DFT results

compound  space group  system  method  remark  result  observed
Ni4Pd8Pt3Co  R3m  -  PBEsol  doubtful  density of states within about 0.4 eV of the Fermi level 1.372 states/eV per atom  -
HfZrTi2N4  I4/mmm  (100) surface, 8.8 Å film  SevenNet-l3i5 (machine-learned potential)  -  surface energy 1.36 J/m2  -
ordered In0.2Ga0.8Sb (11-20) surface  R3m  8.8 Å thick layer  RPBE  -  electron affinity 3.61 eV  -
CdCl2  R-3m  sheet, 1 layer  PBEsol+D3(BJ)  -  cleavage energy 0.28 J/m2  -
β-Ge3N4  -  neutral point defect v_Ge, 42 atoms per supercell  PBE  -  mean outward shift of the defect site's first shell of neighbours 0.014 Å; largest shift of a host atom 0.321 Å  -
Pd3TaTi2Si2Ge  Pm  -  LAK  doubtful: it includes the strain energy of another functional's geometry  formation energy -0.57 eV/atom  -
W5Ti (010) surface  Cmmm  20.2 Å thick layer  PBE  -  surface energy 3.17 J/m2  -
AlGaPN  I2_12_12_1  -  PET-OMat-S (machine-learned potential)  -  volume 15.3 Å³/atom  -
ordered Mg0.5Cd0.5F2 (100) surface  Cmmm  7.0 Å thick layer  LDA  -  electron affinity 4.99 eV  -
wurtzite CdSe  P63mc  (10-10) surface, 11.2 Å film  PBE+D3(BJ)  -  electron affinity 4.46 eV  CdSe (P63mc): electron affinity 4.95 eV (approximate value)
LiCuS  P42/mmc  (101) surface, 9.5 Å film  PBEsol  -  electron affinity 2.65 eV  -
NiB  Cmcm  point defect Cu_Ni, with 25% copper  PBEsol  -  density of states within about 0.4 eV of the Fermi level 0.361 states/eV per atom  -
4H-Ag (10-10) surface  P6_3/mmc  4.9 Å thick layer  PBEsol  -  mean distance to the nearest neighbour 2.796 Å; distance between the film's outermost nuclei 3.433 Å; shortest distance between two atoms 2.789 Å  -
akimotoite (MgSiO3)  -  neutral point defect v_O, 40 atoms per supercell  r2SCAN0+D4  -  calculated widest gap near the Fermi level 6.295 eV; calculated gap between filled and empty levels 6.295 eV  undoped MgSiO3 (enstatite, Pbca): band gap 8.8 eV (300 K, normal-incidence specular reflectance)
AlInMgO4  Imma  neutral point defect v_Al, 28 atoms per supercell  PBEsol  -  net spin moment of the cell 3.001 μB; largest spin moment on one atom 0.413 μB  -
zinc-blende AlAs  F-43m  neutral Al vacancy, 54-atom cell, As-rich  PBE  doubtful  formation energy 2.87 eV  -
PbSrTi2O6  P4/mmm  -  r2SCAN  -  lattice constant a 3.926 Å; lattice constant c 7.857 Å; density 6.672 g/cm³; mean distance to the nearest neighbour 2.121 Å; mean distance from Pb to its 12 nearest neighbours 2.794 Å  -
TaW2Si6  Fmmm  (001) surface, 20.7 Å film  LDA  doubtful: it includes the strain energy of another functional's geometry  surface energy 2.68 J/m2  -
Rh2CuSe4  I4_1/amd  neutral point defect Se_i, supercell size: 28 atoms, reference: pure elements  PET-OMat-S (machine-learned potential)  -  formation energy 1.89 eV  -
GaP  -  (110) slab, roughly 10 angstroms thick  PBEsol  -  calculated band gap 0.86 eV  -
Al4P2S3  -  (11-20) slab, slab thickness of about 8 Å, surface indexed in the ordered cell  RPBE  -  work function 5.46 eV  -
AgTi2 (001) surface  I4/mmm  11.8 Å thick layer  PBE  -  work function 3.27 eV  -
WC-type NbN (11-20) surface  P-6m2  5.9 Å thick layer  PBEsol  -  surface energy 3.17 J/m2  -
sulvanite-type TaCu3S4  P-43m  -  PBEsol  -  lattice constant a 5.416 Å  a = 5.519 Å (powder, X-ray diffraction)
PtBaSi3  I4mm  -  PBEsol  -  lattice constant a 4.384 Å; lattice constant c 9.978 Å  a = 4.409, c = 10.013 Å (BaNiSn3 type)
Cu3Au-type Pt3V (111) surface  -  4.5 Å thick layer  PBE  -  mean distance to the nearest neighbour 2.549 Å; distance between the film's outermost nuclei 2.387 Å; shortest distance between two atoms 2.549 Å  -
ordered Sn0.5Ge0.5N  Ima2  -  PBE  -  calculated band gap 0.65 eV  -
ordered HgSe0.5S0.5  P-4m2  neutral point defect v_Se, supercell size: 32 atoms, reference: pure elements  LDA  -  formation energy 2.00 eV  -
1T-TiSe2  P-3m1  2D sheet, 2-layer stack  r2SCAN+rVV10  -  density of states within about 0.2 eV of the Fermi level 0.203 states/eV per atom  -
AgSbBr4  P2/m  neutral Ag vacancy, 24-atom cell, from the pure elements  MACE-MPA-0+D3(BJ) (machine-learned potential)  -  formation energy 0.27 eV  -
Ag2GeS3  Cmc21  -  HSE06@PBE  -  calculated band gap 1.58 eV  optical gap 2.04 eV (extrapolated as for an indirect gap, at an unstated temperature, by diffuse reflectance, on a polycrystalline sample)
Zn3Cd3S5Se  P3m1  point defect Bi_S (site 3 of 5), site fraction 1/15  HSE06  doubtful  net spin moment of the cell 0.000 μB; largest spin moment on one atom 0.000 μB  -